{"formula": "dicalcium silicide", "sg": "Fm3̄m", "case": "gap: HSE06, wavelength: 589, thickness: 500", "measured": "Ca2Si (Pnma): refractive index = 3.53 (film, transmission and reflection spectra)", "xc": "r2SCAN with independent particles and HSE06's gap, at long wavelengths", "zero-frequency IPA refractive index n(0)": 3.15, "static birefringence Δn (IPA)": 0.000}
{"formula": "NaGeCl₃", "sg": "R3̄", "case": "gap: G0W0, wavelength: 589, thickness: 500", "xc": "r2SCAN+rVV10 with independent particles and G0W0's gap, at long wavelengths", "zero-frequency IPA refractive index n(0)": 1.76, "static birefringence Δn (IPA)": 0.037}
{"formula": "C₈N₄S₈", "sg": "P1̄", "case": "gap: HSE06, wavelength: 589, thickness: 500", "xc": "r2SCAN+D4 with independent particles and HSE06's gap, at long wavelengths", "zero-frequency IPA refractive index n(0)": 2.52, "static birefringence Δn (IPA)": 1.384}
{"formula": "SrCaSi", "sg": "Pnma", "case": "gap: HSE06, wavelength: 589, thickness: 500", "xc": "r2SCAN with independent particles and HSE06's gap, at long wavelengths", "zero-frequency IPA refractive index n(0)": 3.51, "static birefringence Δn (IPA)": 0.015}
{"formula": "Sr₂AsI", "sg": "R3̄m", "case": "gap: own, wavelength: 450, thickness: 500", "xc": "r2SCAN with independent particles and r2SCAN's gap, at long wavelengths", "zero-frequency IPA refractive index n(0)": 2.39, "static birefringence Δn (IPA)": 0.013}
{"formula": "DyLuS₃", "sg": "R3", "case": "gap: HSE06, wavelength: 589, thickness: 500", "xc": "PBE with independent particles and HSE06's gap, at long wavelengths", "zero-frequency IPA refractive index n(0)": 2.41, "static birefringence Δn (IPA)": 0.060}
{"formula": "Li2C2O4", "sg": "P-1", "case": "gap: HSE06, wavelength: 589, thickness: 500", "xc": "r2SCAN with independent particles and HSE06's gap, at long wavelengths", "zero-frequency IPA refractive index n(0)": 1.61, "static birefringence Δn (IPA)": 0.341}
{"formula": "TlInCl₂", "sg": "Pnma", "case": "gap: HSE06, wavelength: 450, thickness: 500", "xc": "r2SCAN+rVV10 with independent particles and HSE06's gap, at long wavelengths", "zero-frequency IPA refractive index n(0)": 2.35, "static birefringence Δn (IPA)": 0.188}